Computed values

According to r2SCAN+D3(BJ), B2NP in R-3m has a N(E) within ~0.2 eV of EF of 0.230 states/eV per atom.
According to PBE, NiCu in P-6m2 has a formation enthalpy of 0.04 eV/atom.
According to SevenNet-l3i5 (machine-learned potential), Mn₃Fe₃Ge₂ (manganese iron germanide) in #166 has a C44 of 60.88 GPa, a Poisson's ratio νH in the Hill approximation of 0.337, a speed of sound (longitudinal, polycrystalline) of 5.849 km s⁻¹, an aggregate shear-wave velocity VS of 2.901 km s⁻¹ and a θD from the mean sound velocity of 425.2 K.
When CrB4 (Immm) is measured, the volume is 7.45 Å³/atom (diffraction). At the PBE level, CrB4 in Pnnm shows a mean atomic volume of 7.4 Å³ per atom.
According to PBEsol, PtNi₃SiGe₃ in #6 (-3.6% (001) biaxial strain) has a longest Pt bond length in the first coordination shell of 2.868 angstrom and a lattice strain Δd/d0 of the (001) planes of 4.607 %.
According to PET-OMAD-S (machine-learned potential), Tl₉Sb₂AsS₉ in #156 (+1% (112̄0) biaxial strain) has a mean atomic volume of 26.6 Å³ per atom.
At the MACE-MPA-0 (machine-learned potential) level, Ba₂TaIrO₆ (barium tantalum iridium oxide) in #123 shows a C44 of 71.95 GPa, a Poisson's ratio νH in the Hill approximation of 0.303, a speed of sound (longitudinal, polycrystalline) of 5.399 km s⁻¹, an aggregate shear-wave velocity VS of 2.872 km s⁻¹ and a θD from the mean sound velocity of 395.8 K.
According to PBEsol, Si₅Ge₂Sn₃ in #8 (+3% (001) biaxial strain) (remark: doubtful: the k-mesh, or the interpolation on it, may be too coarse) has a N(E) within ~0.2 eV of EF of 0.082 states/eV per atom.
According to PBEsol, a freestanding sheet of HfO₂ (hafnium oxide) (in-plane εxx = εyy = +2.4%) has an ionisation energy of 7.71 eV.
According to r2SCAN+D3(BJ), CdSn₂ZnO₄ (cadmium tin zinc oxide) in #129 has a formation enthalpy of -1.22 eV/atom.
At the r2SCAN+rVV10 level, TiNbGeSi3 in C222 (remark: doubtful: it includes the strain energy of another functional's geometry) shows a formation enthalpy of -0.49 eV/atom.
At the PET-OMat-S+D3(BJ) (machine-learned potential) level, SnSi7C8 in R3m (-0.5% biaxial strain in the (0001) plane) shows an elastic strain energy of 0.948 meV/atom and a mean in-plane stress (negative in compression) of -2.740 GPa.
According to PET-OMat-S (machine-learned potential), CuNi₇C₂ (copper nickel carbide) in #123 (remark: without LO-TO splitting) has a highest-frequency Γ mode without LO–TO splitting of 725 cm⁻¹.
At the PBE level, CaZrNi₆B (calcium zirconium nickel boride) in #99 (remark: doubtful: it includes the strain energy of another functional's geometry) shows a formation enthalpy of -0.30 eV/atom.
According to GFN1-xTB (tight binding), TaMo₃S₈ (tantalum molybdenum sulfide) in #44 (-1% uniaxial deformation along [001]) has a N(E) within ~0.4 eV of EF of 0.296 states/eV per atom, an elastic strain energy of 0.821 meV/atom and an axial stress under uniaxial loading (tensile positive) of -1.492 GPa.
At the HSE06@PBE level, Mg4SeTe3 in Pm shows a calculated bandgap energy of 2.87 eV.
At the PBE level, MgCdCo₄O₈ (magnesium cadmium cobalt oxide) in #216 (+1.5% (110) biaxial strain) shows a mean atomic volume of 10.4 Å³ per atom.
Experimentally, Bi2S3 (Pnma) has a smallest direct gap of 1.7 eV (electrodeposited film). According to r2SCAN+D3(BJ), Bi₂S₃ (bismuth sulfide) in #166 (+1.5% (0001) biaxial strain) has a calculated lowest direct band-gap energy E_dir of 0.910 eV.
At the PET-MAD-S 1.6 (machine-learned potential) level, PtS (platinum sulfide) in #131 (+0.75% (001) biaxial strain) (remark: without LO-TO splitting) shows a highest-frequency Γ mode without LO–TO splitting of 475 cm⁻¹.
In the lab, unstrained SiC (R3m) shows a volume of 10.36 Å³/atom (diffraction). According to PBE+D3(BJ), 4H-SiC in P63mc (+1% biaxial strain in the (10-10) plane) has a mean atomic volume of 10.6 Å³ per atom.
At the PBEsol level, GaAl7P8 in Pm shows a lowest ω_opt(Γ) (< 0 if imaginary) of 89.38 cm⁻¹, a ⟨ε∞⟩ of 8.651 and a directionally averaged long-wavelength refractive index of 2.941.
According to HSE06@PBE, SbTaCl8 in Cmmm (at 1 GPa) has a calculated lowest direct band-gap energy E_dir of 2.150 eV.
At the PBE+D3 level, Zn₃SeTe₂ in #156 shows a compression modulus of 52 GPa.
In the lab, unstrained Te (P3121) shows a highest zone-centre phonon of 141.2 cm⁻¹ (powder, Raman). At the MACE-MPA-0+D3(BJ) (machine-learned potential) level, trigonal Te (+2.4% uniaxial deformation along [11̄00]) (remark: doubtful: it relaxed to a cell whose proportions differ from the given one's by over 8%; without LO-TO splitting) shows a highest-frequency Γ mode without LO–TO splitting of 96 cm⁻¹.